rev-vdW-DF2 gives Cl2 Hf3 Tc1 (space group P4mm, tetragonal) a formation energy from the elements of -0.8 eV/atom. r2SCAN+rVV10 gives In2 Mo1 S2 (space group P3m1, trigonal) a difference between the maximum and minimum plasma frequencies of 6.54 eV. rev-vdW-DF2 gives tetragonal CsAuCl3 perovskite (space group I4/mmm) a mean atomic volume of 30 Å^3/atom. Measurements on it find a volume of 30.49 Å³/atom (diffraction). PBEsol predicts that AuBe (space group P213) has a square-wire resistivity ρ (w = 8 nm, T = 300 K) of 43.2 micro-ohm cm. PBEsol gives TiRhP (space group Pnma) a magnetization M of 0.0 μ_B/atom. r2SCAN, without spin-orbit coupling gives Br1 In1 (space group P213, cubic) an electron effective mass m* of 0.75 m_0. r2SCAN+rVV10 predicts that BaSb3 (space group Pm-3m) has a smallest unscreened plasma frequency for any polarisation direction of 6.51 eV, a ħω_p (largest principal component) of 6.51 eV, an RMS Fermi velocity vF,rms of 9.94 10⁵ m/s, a ρλ of 12.3 10⁻¹⁶ Ω m², a ρλ along the best axis of 12.3 10⁻¹⁶ Ω m² and a resistivity–mean free path product along the least favorable axis of 12.3 10⁻¹⁶ Ω m². r2SCAN, from the optical spectrum predicts that Bi2 Te1 Th1 (space group Cmcm, orthorhombic) has a Drude plasma energy ħω_p of 3.39 eV. r2SCAN predicts that Ag2 Hg1 I2 S1 (space group Cmc21, orthorhombic) has an ε∞ (r2SCAN) of 5.51. DD-RSH-CAM with spin-orbit coupling predicts that InAlN2 (space group Pmc21) has a calculated difference between the lowest direct and fundamental band gaps (E_dir − Eg) in DD-RSH-CAM of 0.00 eV. Boltzmann equation in PET-MAD, on a structure that the potential relaxed and DFT didn't predicts that Bi1 O3 Rb1 Sr1 (space group P63, hexagonal) (temperature: 300) has a MLIP-BTE ⟨κ_lat⟩ at room temperature of 1.31 W m⁻¹ K⁻¹, a κL along the highest-κL direction (BTE, MLIP, 300 K) of 1.56 W m⁻¹ K⁻¹, a lowest principal lattice thermal conductivity (LTC) at room temperature from a phonon BTE calculation with a machine learning potential (MLP) of 1.18 W m⁻¹ K⁻¹, an anisotropy factor κ_lat(max)/κ_lat(min) at room temperature from the BTE with MLIP force constants of 1.33, an average lattice thermal conductivity without isotope scattering at room temperature from the Boltzmann transport equation with a machine-learned interatomic potential of 1.31 W m⁻¹ K⁻¹ and a MLIP-BTE average phonon linewidth normalized by frequency at room temperature of 5.5 %. DD-RSH-CAM with spin-orbit coupling gives Ag1 Cl4 K3 (space group R3m, rhombohedral) a calculated difference between the lowest direct and fundamental band gaps (E_dir − Eg) in DD-RSH-CAM of 0.29 eV. r2SCAN, averaged at 300 K gives S3 Tl2 Zr1 (space group P21/m, monoclinic) a mean hole effective mass mh* of 0.44 m_0. mBJ predicts that Zn4SI6 (space group R3) has a calculated difference between the lowest direct gap and the fundamental band gap in mBJ of 0.00 eV. PBEsol predicts that Pt5HgAs (space group P4/mmm) has an intrinsic resistivity at 300 K of 15 micro-ohm cm. r2SCAN predicts that β-GdH2 has a theoretical density of 7.16 g cm⁻³, an energy relative to the most stable decomposition products of -23 meV per atom, a cohesive energy (E_coh) of 3.64 eV/atom and a N(EF) of 0.23 per eV per atom. In experiments on GdH2 (Fm-3m), the density is 7.08 g/cm³.